Simulation summary

At the r2SCAN+rVV10 level, TlI$_2$ (P-1) (remark: without LO-TO splitting) shows a highest optical phonon frequency at Γ of 121 cm^-1.

According to HSE06, K$_2$Mg(SeO$_3$)$_2$ (R-3m) (remark: without LO-TO splitting) has a highest optical phonon frequency at Γ of 852 cm^-1.

According to r2SCAN+rVV10, LiICl$_4$ (P-1) (remark: without LO-TO splitting) has a highest optical phonon frequency at Γ of 359 cm^-1.

At the r2SCAN level, B20 OsSi (remark: without LO-TO splitting) shows a highest optical phonon frequency at Γ of 479 cm^-1.

At the r2SCAN+rVV10 level, NaYMgSb$_2$ (P3m1) (remark: without LO-TO splitting) shows a highest optical phonon frequency at Γ of 226 cm^-1.

According to r2SCAN, TlAgTiTe$_3$ (P2$_1$/m) (remark: without LO-TO splitting) has a highest optical phonon frequency at Γ of 244 cm^-1.

According to r2SCAN+rVV10, PbLuCuS$_3$ (Cmcm) (remark: without LO-TO splitting) has a highest optical phonon frequency at Γ of 310 cm^-1.

At the r2SCAN level, LiScO$_2$ (I4$_1$/amd) (remark: without LO-TO splitting) shows a highest optical phonon frequency at Γ of 524 cm^-1.

According to r2SCAN, ZrTaN3 (C2/m) (remark: without LO-TO splitting) has a highest optical phonon frequency at Γ of 709 cm^-1.

According to r2SCAN+D4, TaNbO5 (Cc) (remark: without LO-TO splitting) has a highest optical phonon frequency at Γ of 951 cm^-1.

At the r2SCAN level, BaSrNp$_2$N$_6$ (I222) (remark: without LO-TO splitting) shows a highest optical phonon frequency at Γ of 833 cm^-1.

At the r2SCAN+rVV10 level, TlInSnTe4 (I222) (remark: without LO-TO splitting) shows a highest optical phonon frequency at Γ of 204 cm^-1.

At the r2SCAN+rVV10 level, KVTeO$_6$ (Pnma) (remark: without LO-TO splitting) shows a highest optical phonon frequency at Γ of 1015 cm^-1.

At the r2SCAN level, KTaSe2 (P63/mmc) (remark: without LO-TO splitting) shows a highest optical phonon frequency at Γ of 263 cm^-1.

At the HSE06 level, Na3(N3)2F (P-3m1) (remark: without LO-TO splitting) shows a highest optical phonon frequency at Γ of 2348 cm^-1.

According to r2SCAN, KC4N3 (Pmmn) (remark: without LO-TO splitting) has a highest optical phonon frequency at Γ of 2285 cm^-1.

According to r2SCAN, CdAl$_2$O$_4$ (I-4) (remark: without LO-TO splitting) has a highest optical phonon frequency at Γ of 820 cm^-1.

According to r2SCAN+rVV10, KCaBr$_3$ (Cmcm) (remark: without LO-TO splitting) has a highest optical phonon frequency at Γ of 228 cm^-1.

At the r2SCAN level, Li$_3$VO$_4$ (P-43m) (remark: without LO-TO splitting) shows a highest optical phonon frequency at Γ of 835 cm^-1. As measured, Li3VO4 (Pmn21) has a highest zone-centre phonon of 884 cm⁻¹ (powder, infrared absorption).

At the r2SCAN level, ZnBe$_2$F$_6$ (C2) (remark: without LO-TO splitting) shows a highest optical phonon frequency at Γ of 864 cm^-1.

According to r2SCAN+rVV10, In$_2$S$_3$ (Fddd) (remark: without LO-TO splitting) has a highest optical phonon frequency at Γ of 312 cm^-1. Experiment gives In2S3 (beta, I41/amd) a highest zone-centre phonon of 368 cm⁻¹ (300 K, Raman).

At the r2SCAN+rVV10 level, LiAsF$_6$ (R-3) (remark: without LO-TO splitting) shows a highest optical phonon frequency at Γ of 686 cm^-1. Measurements on it find a highest zone-centre phonon of 712 cm⁻¹ (powder, infrared absorption).

At the PBEsol level, Sc2Se3 (R-3) (remark: without LO-TO splitting) shows a highest optical phonon frequency at Γ of 312 cm^-1.

According to r2SCAN+rVV10, YBr$_3$(ClO$_2$)$_2$ (C2/m) (remark: without LO-TO splitting) has a highest optical phonon frequency at Γ of 896 cm^-1.

At the r2SCAN+rVV10 level, KLiTe (P4/nmm) (remark: without LO-TO splitting) shows a highest optical phonon frequency at Γ of 337 cm^-1.

According to r2SCAN+rVV10, BiB$_3$S$_6$ (P2$_1$/c) (remark: without LO-TO splitting) has a highest optical phonon frequency at Γ of 985 cm^-1.

At the r2SCAN+rVV10 level, Na$_3$TaTe$_4$ (I-43m) (remark: without LO-TO splitting) shows a highest optical phonon frequency at Γ of 209 cm^-1.

According to r2SCAN+rVV10, BaTiN2 (P4/nmm) (remark: without LO-TO splitting) has a highest optical phonon frequency at Γ of 801 cm^-1.

At the r2SCAN+rVV10 level, TlAlSe$_2$ (I4/mcm) (remark: without LO-TO splitting) shows a highest optical phonon frequency at Γ of 407 cm^-1.

According to r2SCAN, stibnite (Sb$_2$S$_3$) (Pnma) (remark: without LO-TO splitting) has a highest optical phonon frequency at Γ of 347 cm^-1.

According to r2SCAN, RhVO4 (I41md) (remark: without LO-TO splitting) has a highest optical phonon frequency at Γ of 809 cm^-1.

At the r2SCAN level, BiCdO$_2$Cl (P2$_1$/m) (remark: without LO-TO splitting) shows a highest optical phonon frequency at Γ of 566 cm^-1.